Simulation summary

With PET-OMat-S (machine-learned potential), we obtain for Ge5Si (space group P21) a volume of 21.0 Å³/atom. Calculations on NbWV2Ge2 (space group P4mm) with PET-MAD-S 1.6 (machine-learned potential) yield a volume of 14.8 Å³/atom. Calculations on Ca2ScN3 (space group Immm) with MACE-MPA-0 (machine-learned potential) yield a volume of 14.0 Å³/atom. With PET-MAD-S 1.6 (machine-learned potential), we obtain for Au2HgSiSSe3 (space group Cm) a volume of 24.9 Å³/atom. Calculations on Hg3ZnSTe3 (space group R3m) ((11-20) in-plane biaxial strain of -1.2%) with Stillinger-Weber (force field) yield a volume of 29.6 Å³/atom. Calculations on NaBaAgSnSe4 (space group I-4) with HISS yield a volume of 29.1 Å³/atom. Calculations on silicon carbide (space group P42/mnm) (uniaxial [100] strain of -3%) with GFN1-xTB (tight binding) yield a volume of 11.7 Å³/atom. As measured, unstrained SiC (R3m) has a volume of 10.36 Å³/atom (diffraction). Calculations on Ga5AlP2As4 (space group R3) (+1.2% uniaxial strain along [1-100]) with LDA yield a volume of 21.7 Å³/atom. With r2SCAN, we obtain for Sc3InN4 (space group I4/mmm) a volume of 11.8 Å³/atom. Calculations on VPd5 (space group Cmmm) with HSE06 yield a volume of 14.9 Å³/atom. With MACE-MPA-0 (machine-learned potential), we obtain for hcp Sc (space group P63/mmc) a volume of 24.3 Å³/atom. In the lab, it shows a volume of 25.00 Å³/atom (diffraction). Calculations on AuAlTe2 (space group I-42d) with HSE06 yield a volume of 30.0 Å³/atom. Calculations on AuPt (space group P-6m2) with r2SCAN yield a volume of 20.2 Å³/atom. With BEEF-vdW, we obtain for zinc selenide a volume of 24.1 Å³/atom. In experiments on it, the volume is 22.55 Å³/atom (diffraction). Calculations on Ag2InAlTe2Se2 (space group P1) with MACE-MPA-0 (machine-learned potential) yield a volume of 30.2 Å³/atom. With B3PW91, we obtain for Na3CrH6 (space group R-3) a volume of 11.5 Å³/atom.